DFT results

monoclinic BaMg₂Si₂O₇ (C2/c, monoclinic); DFT (PBEsol); lowest Γ-point phonon frequency excluding acoustic modes (imaginary reported as negative) 58.52 cm⁻¹
monoclinic ZrRu₃Ge₂Si₂ (Pm, monoclinic); DFT (PBEsol); cell volume per atom 14.6 Å3/atom
KLiZn3O4 (Cm); PET-MAD-S 1.6 (machine-learned potential); cell volume per atom 12.2 Å3/atom
tetragonal MoMnPt₄Al₂ (P4mm, tetragonal); MS0 (remark: doubtful: it includes the strain energy of another functional's geometry); formation energy from the elements -0.69 eV atom⁻¹
rhombohedral Ga₂S₃ (R3̄m, rhombohedral); HSE06+D3(BJ); theoretical energy band gap 1.00 eV [experimental value: Ga2S3 (Cc): band gap 2.8 eV]
trigonal AuAgCl₆ (P312, trigonal); PET-MAD-S 1.6 (machine-learned potential); cell volume per atom 23.7 Å3/atom
cubic Cs₂LiNF₆ (Fm3̄m, cubic), at a pressure of 6 GPa; hybrid DFT (HSE06) (remark: without LO-TO splitting); ω_max(Γ) 472 cm⁻¹
cubic BaSrZrTiO₆ (F4̄3m, cubic), +1.5% [001] uniaxial strain; rigid-ion Morse (force field); strain energy per atom 1.805 meV per atom; uniaxial tensile stress (negative in compression) 2.801 GPa
cubic Pt₇Pd (Fm3̄m, cubic), at a pressure of 12 GPa; WC; density of electronic states g(E) within roughly 0.2 eV on either side of the Fermi level 1.761 states/eV per atom
hexagonal ZrW₂ (P6₃/mmc, hexagonal); DFT (PBEsol); elastic stiffness coefficient c33 349.3 GPa; elastic stiffness coefficient c44 70.44 GPa; Poisson's ratio from the Hill-averaged bulk and shear moduli 0.331; longitudinal sound velocity vl (polycrystalline) 4.928 km/s; speed of sound (shear waves, polycrystal) 2.477 km/s; θD from the mean sound velocity 314.6 K
3R-TaSe2 (R3m), at 8 GPa; rev-vdW-DF2; cell volume per atom 19.6 Å3/atom [experimental value: TaSe2 (P63/mmc) at ambient pressure: volume 21.58 Å³/atom (diffraction)]
CdPd5Zn2 (I4/mmm); DFT (r2SCAN); density of electronic states g(E) within roughly 0.4 eV on either side of the Fermi level 0.334 states/eV per atom
tetragonal KIF (I4/mmm, tetragonal); DFT-LDA; cell volume per atom 25.2 Å3/atom
tetragonal GdSb₂ (P4/nmm, tetragonal); DFT (PBEsol); magnetization M 0.00 μB per atom
rhombohedral AsAt₃ (R3̄, rhombohedral); rev-vdW-DF2; a-axis length 7.315 Å; c 20.41 Å; D_calc 7.424 g/cm3; average distance from each atom to its closest neighbor 2.931 Å
trigonal BaLaP₂O₈ (P3̄m1, trigonal), in the unit cell of BaScP₂O₈; PBEsol+SOC; density of electronic states g(E) within roughly 0.4 eV on either side of the Fermi level 0.701 states/eV per atom
monoclinic KAlSeTe (P2₁, monoclinic); DFT-LDA; direction-averaged hole mass mh (harmonic mean) 1.360 mₑ
trigonal PbZnSeTe (P3m1, trigonal); HSE06@PBE; theoretical energy band gap 1.18 eV
Ca6SnSiO2 (P4/mmm), P4/mmm order with 33% unlike pairs; DFT (r2SCAN); cell volume per atom 21.7 Å3/atom
tetragonal PdRuSi₂ (P4mm, tetragonal); DFT (r2SCAN); cell volume per atom 13.6 Å3/atom
orthorhombic Ba₃SiAlSn₂ (Imm2, orthorhombic); PET-MAD-S 1.6 (machine-learned potential); formation energy from the elements -0.66 eV atom⁻¹
tetragonal Sc₂TiIn (P4/mmm, tetragonal); hybrid DFT (HSE06) (remark: without LO-TO splitting); ω_max(Γ) 245 cm⁻¹
tetragonal Nb₂MnAu₉ (P4/mmm, tetragonal); DFT (PBEsol) (remark: doubtful); magnetization M 0.63 μB per atom
monoclinic C₁₈H₁₂N₂O₂ (C2, monoclinic), at a pressure of 2 GPa; PET-OMat-S+D3(BJ) (machine-learned potential); cell volume per atom 8.8 Å3/atom